Calculated properties

Calculations on CoFeO4H2 in Pm, No. 6 with r2SCAN+U yield a shear modulus of 106 GPa and an E of 260 GPa.

Calculations on BiCsF6 in R-3, No. 148 with r2SCAN+rVV10 yield a cell volume per atom of 17.7 A^3/atom. In the lab, it shows a volume of 18.78 Å³/atom (diffraction).